Simulation summary

| Crystal | Symmetry | Case | Theory | Result | experiment |
|---|---|---|---|---|---|
| AgAl<sub>6</sub>Co<sub>2</sub>Cu | P3m1, No. 156 | - | MACE-MPA-0 (machine-learned potential) | mean atomic volume 15.0 Å^3/atom | - |
| AgCu<sub>4</sub>NiSn<sub>2</sub> | Pmm2, No. 25 | - | r2SCAN | distance from Ag to its farthest first-shell neighbor 2.988 Å | - |
| NiO<sub>6</sub>PbPt<sub>2</sub> | Cmmm, No. 65 | - | MACE-MPA-0 (machine-learned potential) | bulk modulus K 154 GPa | - |
| CoPt<sub>3</sub> | Pm-3m, No. 221 | +0.5% uniaxial strain along [001] | MS-PBEl | total magnetic moment per atom 0.77 μ_B/atom | unstrained Co0.25Pt0.75 (Pm-3m): saturation moment per atom 0.7 μB |